DFT (PBE) run on TiTaAl6 (#65), -3% biaxial strain in the (010) plane finished: mean atomic volume = 15.2 Å^3/atom
PBE+D3(BJ) run on Cs6PAs (#187) finished: mean atomic volume = 48.1 Å^3/atom
optB88-vdW run on PtNiGe (Pmn21) finished: mean atomic volume = 14.7 Å^3/atom
PBE+D3(BJ) run on Al3B5Sb8 (#6) finished: mean atomic volume = 21.2 Å^3/atom
PET-OMAD-S (machine-learned potential) run on CaMg2PBi (P3m1) finished: mean atomic volume = 25.1 Å^3/atom
CHGNet 0.3.0 (machine-learned potential) run on BaPd2Sb2 (#123), +2% biaxial strain in the (001) plane finished: mean atomic volume = 26.9 Å^3/atom
DFT (LDA) run on Al2PSb (#156) finished: mean atomic volume = 23.9 Å^3/atom
PW91 run on NaCl-type HfC finished: mean atomic volume = 12.6 Å^3/atom
PET-OMAD-S (machine-learned potential) run on ScCu2InO4 (#12), -1% biaxial strain in the (001) plane finished: mean atomic volume = 13.0 Å^3/atom
PBE+D3(BJ) run on Sb2Te3 (R-3m) finished: mean atomic volume = 31.5 Å^3/atom; vs observed: volume = 31.97 Å³/atom (302 K, diffraction)
DFT (PBEsol) run on TaNbO5 (#31), +3% biaxial strain in the (001) plane finished: mean atomic volume = 14.3 Å^3/atom
DFT (r2SCAN) run on In5GaN5Sb (#156) finished: mean atomic volume = 17.6 Å^3/atom